Calculated properties

- SrCaNCl (R3m): PET-MAD-S 1.6 (machine-learned potential) Debye temperature (elastic) 395.5 K
- MgSnN2 (I-42d): DFT-PBEsol Debye temperature (elastic) 470.1 K
- Hf3TiCN3 (Pmmm): DFT-PBEsol Debye temperature (elastic) 582.2 K
- WRu3 (P4/mmm): DFT-PBEsol Debye temperature (elastic) 466.2 K
- CaInAlTe4 (P4/nbm): DFT-PBEsol Debye temperature (elastic) 181.1 K
- Hg3ZnS3Se (Pm): MACE-MPA-0 (machine-learned potential) Debye temperature (elastic) 173.2 K
- CaSnSeO6 (P312): DFT-PBEsol Debye temperature (elastic) 471.2 K
- K2Tl3InCl6 (C2): DFT-PBEsol Debye temperature (elastic) 138.7 K
- Ta3Mo5 (Fmmm): DFT-PBEsol Debye temperature (elastic) 362.8 K
- Hg3Zn5S8 (P3m1): DFT-PBEsol Debye temperature (elastic) 251.0 K
- Mn2FeSi (F-43m): DFT-PBEsol (remark: not the ground state; doubtful) Debye temperature (elastic) 659.4 K
- IrIn2 (Fm-3m): DFT-PBEsol Debye temperature (elastic) 216.0 K
- ZnAl2SnN4 (I-42m): DFT-PBEsol Debye temperature (elastic) 603.0 K
- LaAgMoWO8 (I-4): DFT-PBEsol Debye temperature (elastic) 259.9 K
- W2SeO5 (I4/mmm): PET-OMAD-S (machine-learned potential) Debye temperature (elastic) 492.1 K
- Na4Br2IClF4 (Amm2): DFT-PBEsol Debye temperature (elastic) 226.4 K
- Mg2TaN3 (C2/c): DFT-PBEsol Debye temperature (elastic) 497.3 K
- Al2GeS (I-42d): DFT-PBEsol Debye temperature (elastic) 391.2 K
- ScPdSi (Pnma): DFT-PBEsol Debye temperature (elastic) 409.0 K [lab value: Debye temperature 354 K (orthorhombic TiNiSi type, calorimetric, heat capacity)]
- Cu2HgSnSSe3 (Cm): DFT (LDA) Debye temperature (elastic) 226.6 K
- InAl3AsSb3 (Amm2): PET-OMat-S (machine-learned potential) Debye temperature (elastic) 262.7 K
- HfZrIn (P63/mmc): PET-OMAD-S (machine-learned potential) Debye temperature (elastic) 263.1 K
- NiSn2 (Fm-3m): DFT-PBEsol Debye temperature (elastic) 253.9 K
- Sc2SeS (P63/mmc): PET-OMat-S (machine-learned potential) Debye temperature (elastic) 427.7 K
- Sr6AgN (C2/m): DFT-PBEsol Debye temperature (elastic) 164.3 K
- Sc2TeSe (R3m): PET-OMat-S (machine-learned potential) Debye temperature (elastic) 315.6 K
- Mg2CdZnSe4 (I-42m): DFT-PBEsol Debye temperature (elastic) 226.6 K
- Cd3ZnS3Se (Pm): DFT-PBEsol Debye temperature (elastic) 228.8 K
- In6P5As (Pmm2): PET-OMAD-S (machine-learned potential) Debye temperature (elastic) 279.0 K
- CaMgLuWO6 (Cm): DFT-PBEsol Debye temperature (elastic) 460.9 K
- Ag5InF8 (C2/m): DFT-PBEsol Debye temperature (elastic) 139.5 K
- MoAs2 (C2/m): DFT (r2SCAN) Debye temperature (elastic) 442.2 K